First-principles data

Q: What does PBE+D3(BJ) give for a two-dimensional (2D) nanosheet of WMoS3Se [Cm, no. 8] (2 monolayers) (remark: doubtful)?
A: The ionization potential is 5.60 eV.

Q: What does HSE06@PBE give for the (001) B1 cesium chloride surface (6.9 Å thick film)?
A: The ionization potential is 6.76 eV.
Measurements on CsCl (Pm-3m) find an ionisation energy of 7.71 eV (photoelectric threshold).

Q: What does PBEsol give for the (010) surface of InTe (indium monotelluride) [C2/m, no. 12] (6.7 Å thick film)?
A: The ionization potential is 4.81 eV.

Q: What does PBE give for the (10-10) surface of Rb2SnF6 [P-3m1] (10.7 Å film)?
A: The ionization potential is 7.41 eV.

Task: estimate the PBE+rVV10L result for a two-dimensional (2D) nanosheet of 3R-zirconium dichloride [R3m, no. 160] (1L nanosheet).
Answer: ionization potential 4.00 eV

Q: What does r²SCANh give for the (11-20) Mg2Zn2S3Se surface [P3m1, no. 156] (9.9 Å thick film)?
A: The ionization potential is 6.46 eV.

Q: What does LDA give for a two-dimensional (2D) nanosheet of 3R-molybdenum disulphide (4 monolayers) (remark: doubtful)?
A: The ionization potential is 5.29 eV.
When MoS2 (2H monolayer, P63/mmc) is measured, the ionisation energy is 6.02 eV (monolayer, UPS).

Q: What does HSE06@PBE give for the (11-20) surface of wurtzite InP [P63mc] (6.3 Å film)?
A: The ionization potential is 5.88 eV.
Experiment gives InP (phase not stated) an ionisation energy of 5.69 eV (photothreshold).